Computed values

Task: estimate the HSE06@PBE result for orthorhombic Li1 O6 Rb1 Ta2 in Amm2, No. 38.
Answer: calculated Eg 4.3 eV

Q: What does PW91 give for tetragonal Hg1 N2 Ti2 in P4mm, No. 99 (at a pressure of 10 GPa)?
A: The N(E) within ~0.2 eV of EF is 0.408 states/eV per atom.

Q: What does CHGNet 0.3.0 (machine-learned potential) give for tetragonal Cu1 Li2 Na1 Se4 Ti1 in P-42m, No. 111 (at a pressure of 4 GPa)?
A: The atomic volume is 22 A^3/atom.

Task: estimate the LDA result for hexagonal C2 Zr3 in P63/mmc, No. 194.
Answer: atomic volume 15 A^3/atom

Task: estimate the HSE06@PBE result for monoclinic Au2 Cl1 I5 Rb2 in Cm, No. 8 ((100) plane strained biaxially by -1%).
Answer: calculated Eg 0.9 eV

Task: estimate the PET-OMat-S (machine-learned potential) result for hexagonal PbTe (lead monotelluride) in P63/mmc, No. 194.
Answer: atomic volume 44 A^3/atom
In experiments on PbTe (Fm-3m), the volume is 33.60 Å³/atom (diffraction).

Task: estimate the PBE+D3(BJ) result for Ga2SeS in P63mc (remark: without LO-TO splitting).
Answer: highest optical phonon frequency at Γ 335 1/cm
When GaSe0.5S0.5 (alloy, layered hexagonal, P63/mmc) is measured, the highest zone-centre phonon is 340 cm⁻¹ (Raman spectroscopy).

Q: What does LDA give for trigonal Pb3 Si1 in P3m1, No. 156?
A: The N(E) within ~0.2 eV of EF is 0.333 states/eV per atom.

Task: estimate the PBE result for monoclinic Co1 Ni4 Ru3 in P2/m, No. 10.
Answer: magnetization M 0.4 μB per atom

Task: estimate the PBEsol result for Pt2Au in P-3m1 (remark: without LO-TO splitting).
Answer: highest optical phonon frequency at Γ 164 1/cm

Task: estimate the PBE+D3(BJ) result for trigonal Hf1 S1 Se3 V1 in P3m1, No. 156.
Answer: lattice parameter along the a axis 3.528 angstrom, lattice parameter c 23.34 angstrom, mass density 6.580 g cm⁻³, mean nearest-neighbour distance 2.550 angstrom, min. Se–1NN distance 2.517 angstrom and longest Se–X distance (X = first-shell neighbor) 2.637 angstrom

Task: estimate the PBE result for Ag10Cu2Sn3Sb in Pm (+1.6% uniaxial strain along [010]).
Answer: N(E) within ~0.4 eV of EF 0.268 states/eV per atom

Task: estimate the PBE result for hexagonal Al1 As3 Sc2 in P-6m2, No. 187.
Answer: E_form -0.9 eV per atom

Q: What does PBEsol give for cubic Na2O (sodium monoxide) in Pn-3m, No. 224?
A: The calculated Eg is 0.6 eV.

Q: What does PBE+D3(BJ) give for rhombohedral Bi1 In2 Sb1 Te6 in R3m, No. 160 ((001) plane strained biaxially by -1%)?
A: The atomic volume is 31 A^3/atom.

Q: What does PBEsol give for monoclinic Br3 Cl3 Y2 in Pm, No. 6 (in the unit cell of La2Cl3Br3)?
A: The calculated lowest direct bandgap is 3.534 eV.